Computed values

Within SevenNet-0 (machine-learned potential), the (010) surface of IrCo5 (Cm) (6.4 Å film) is found to have a surface energy γ of 2.6 J/m².

The (100) facet of tetragonal AlInZr₂ (I-4m2, tetragonal) (t_film = 8.3 Å) was studied in r²SCAN+D3(BJ)-ATM, where its electron work function equals 3.8 eV.

orthorhombic Al₂Ru₃Ti (Cmmm, orthorhombic) was studied in PET-MAD-S 1.6 (machine-learned potential) (remark: without LO-TO splitting), where its highest Γ-point phonon frequency equals 336 cm^-1.

Within r²SCAN+rVV10, As substituting for Se (next to 3 Ti) in TiMoSe2Te2 (P3m1) (1 in 8) is found to have a substitutional energy of 1.7 eV.

V_{Pd}× in trigonal Ag₅PdSn₂ (P3m1, trigonal) (32 atoms per supercell, pure elements as reference) was studied in DFT-PBEsol, where its ΔEf equals 1.1 eV.

Within DFT-HSE06, a neutral Sn-on-Fe antisite in Sr3Fe2SnO9 (P-3) (45-atom cell, from the pure elements) (remark: doubtful: it includes the strain energy of another functional's geometry) is found to have a ΔEf of -0.7 eV.

Within DFT-PBEsol, the (010) surface of Nb4W3 (Cm) (8.0 Å film) is found to have an electron work function of 4.0 eV.

The (010) surface of TaMoN (Cm) (4.4 Å film) was studied in r²SCAN+D3(BJ), where its electron work function equals 3.7 eV.

Within DFT-HSE06, cubic Nb₁₂SSe₃ (Fm-3, cubic) is found to have a calculated Eg of 0.0 eV.

Within DFT-HSE06, Sr2SnO4 (P42/ncm) is found to have a calculated largest energy gap near the Fermi level of 4.586 eV and a calculated gap between the highest occupied and lowest unoccupied levels of 4.586 eV. Experimentally, Sr2SnO4 (Cmce) has an optical gap of 4.6 eV (roughly, at an unstated temperature, by optical absorption).

Within DFT-PBEsol, a (100)-cut slab of BaNiO₂ (approximately 14 Å thick, with S on the outermost O sites) is found to have an electron work function of 3.8 eV.

Within DFT (LDA), the (101) facet of tetragonal Ir₂Sc₃Zn (P4/mmm, tetragonal) (t_film = 9.1 Å) is found to have an electron work function of 3.9 eV.

Within GAM, a neutral Cu interstitial in InGa3As3Sb (Amm2) (32-atom cell, from the pure elements) (remark: doubtful: it includes the strain energy of another functional's geometry) is found to have a ΔEf of 2.1 eV.

The (100) facet of barite (BaO₄S) (t_film = 13.3 Å) was studied in HSE12+SOC, where its ionization potential (IP) equals 6.6 eV.

Within DFT-PBEsol, the (001) facet of orthorhombic O₃VZn (Pnma, orthorhombic) (t_film = 10.1 Å) is found to have a surface energy γ of 1.1 J/m².

Within SCC-DFTB (tight binding), the (110) facet of tetragonal Ag₄Si (P-42₁c, tetragonal) (t_film = 7.7 Å) (remark: doubtful) is found to have a surface energy γ of 0.8 J/m².

Within DFT-PBEsol, the (100) surface of CsKPdH4 (I-4m2) (6.1 Å film) is found to have a surface energy γ of 0.1 J/m².

Sb_{As} in trigonal AsB₂InP₂ (P3m1, trigonal) (1 out of 4) was studied in DFT-HSE06, where its substitutional energy equals 0.8 eV.

Bi_{Te} in trigonal Cu₂KNaTe₂ (P-3m1, trigonal) (1 out of 8) was studied in DFT (LDA), where its calculated gap between the highest occupied and lowest unoccupied levels equals 0.000 eV.

V_{Co}× in cubic CoIrSc₂ (Fm-3m, cubic) (periodic cell with 32 atoms) was studied in HISS, where its near-Fermi-level density of states (DOS, window half-width ≈ 0.4 eV) equals 0.380 states/eV per atom, its spin polarisation in the vicinity of the Fermi level equals -12.21 %, its total magnetic moment per cell equals 3.253 μB and its highest spin moment of any atom equals 1.790 μB.

Within DFT-HSE06, Cᵢ× in rhombohedral C₇Hf₆Ti (R-3m, rhombohedral) (periodic cell with 42 atoms) is found to have a near-Fermi-level density of states (DOS, window half-width ≈ 0.4 eV) of 0.122 states/eV per atom.

Within DFT-PBEsol, orthorhombic Ga₂HfZn₂ (Cmcm, orthorhombic) is found to have a minimum optical phonon frequency ω_min at the Γ point (imaginary modes negative) of 72.63 cm^-1.

Sb substituting for Se in Cu3AsSe4 (P-43m) (1 in 16) was studied in optB86b-vdW (remark: doubtful: it includes the strain energy of another functional's geometry), where its substitutional energy equals 0.8 eV.

tetragonal Pd₄Si₂Sr (P4₂/mnm, tetragonal) was studied in mTASK, where its near-Fermi-level density of states (DOS, window half-width ≈ 0.4 eV) equals 0.400 states/eV per atom.